barium hydride fluoride (BaHF) (Pnma) was studied in r²SCAN, where its calculated E$_{g}$^dir equals 4.52 eV.

the sodium bismuth fluoride Na$_{2}$BiF$_{5}$ (Amm2) was studied in r²SCAN, where its calculated E$_{g}$^dir equals 5.21 eV.

Within HSE06, the barium yttrium nickel oxide BaY$_{2}$NiO$_{5}$ (P4/mbm) is found to have a calculated E$_{g}$^dir of 4.51 eV. Measurements on BaY2NiO5 (Immm) find a band gap of 2.3 eV (photoemission and inverse photoemission).

Ba3P2 (R-3c) was studied in HSE06, where its calculated E$_{g}$^dir equals 1.59 eV.

the potassium bismuth oxide KBiO$_{2}$ (C2/c) was studied in HSE06, where its calculated E$_{g}$^dir equals 2.62 eV.

Within HSE06, the radium barium oxide RaBaO$_{2}$ (R$\bar{3}$m) is found to have a calculated E$_{g}$^dir of 3.21 eV.

β-zinc pyrophosphate (C2/m) was studied in r²SCAN, where its calculated E$_{g}$^dir equals 5.14 eV.

Ag$_{3}$Se$_{4}$Cl (R3m) was studied in r2SCAN+rVV10, where its calculated E$_{g}$^dir equals 0.79 eV.

Within HSE06, the lithium niobium selenide Li$_{3}$NbSe$_{4}$ (P$\bar{4}$3m) is found to have a calculated E$_{g}$^dir of 3.39 eV.

Within HSE06, the lithium copper oxide LiCuO$_{2}$ (C2/m) is found to have a calculated E$_{g}$^dir of 2.81 eV.

Within HSE06, magnesium scandium selenide spinel is found to have a calculated E$_{g}$^dir of 2.02 eV. As measured, it has a band gap of 2.3 eV (powder, optical absorption).

Sr$_{2}$PCl (Fd$\bar{3}$m) was studied in HSE06, where its calculated E$_{g}$^dir equals 2.10 eV.

Within HSE06, strontium chromate (SrCrO$_{4}$) (I4$_{1}$/amd) is found to have a calculated E$_{g}$^dir of 3.85 eV.

Within HSE06, the thallium zinc fluoride TlZnF$_{3}$ (Pm$\bar{3}$m) is found to have a calculated E$_{g}$^dir of 5.22 eV.

the thallium scandium telluride TlScTe$_{2}$ (R$\bar{3}$m) was studied in HSE06, where its calculated E$_{g}$^dir equals 1.08 eV.

Within HSE06, KH$_{4}$F$_{5}$ (I4$_{1}$/a) is found to have a calculated E$_{g}$^dir of 10.05 eV.